Simulation summary

When a freestanding sheet of ordered GaTe0.25Se0.25S0.5 (uniaxial Δa/a0 = +1.5% at fixed transverse dimensions, with a the shortest lattice vector) is calculated with PBEsol, the mean electron effective mass is 0.21 m_e.
We ran SCAN on UCdO4 (space group Cmmm) (+2.4% uniaxial strain along [001], other dimensions held) and found that its calculated band gap is 2.31 eV.
When δ′-NbN (space group P63/mmc) (+1.5% uniaxial strain parallel to [11-20]) is calculated with PBEsol+DMFT, the calculated band gap is 0.00 eV. When unstrained NbN (Fm-3m) is measured, the band gap is 0 eV (a metal, no gap).
When BaLa2Ir (space group R-3m) (-0.5% (0001) biaxial strain) is calculated with HSE06, the calculated band gap is 0.00 eV.
We ran SevenNet-0+D3(BJ) (machine-learned potential) on ordered W0.25Mo0.75S1.5Se0.5 (space group Imm2) (under +5.4% shear between [001] and [100]) and found that its energy relative to the unstrained cell is 7.229 meV/atom and its shear stress is 2.418 GPa.
When MnAl2B2 (space group P4/mbm) is calculated with HSE06 (remark: doubtful), the lowest optical phonon at the zone centre (negative if imaginary) is 226.9 cm⁻¹.
When Mg2Sc2O5 (space group P63/mmc) (-4.5% uniaxial strain along [1-100]) is calculated with SevenNet-l3i5 (machine-learned potential), the volume is 12.4 Å³/atom.
We ran rev-vdW-DF2 on alpha-As2Te3 (under +3% shear between [001] and [010]) and found that its energy relative to the unstrained cell is 3.196 meV/atom and its shear stress is 1.186 GPa.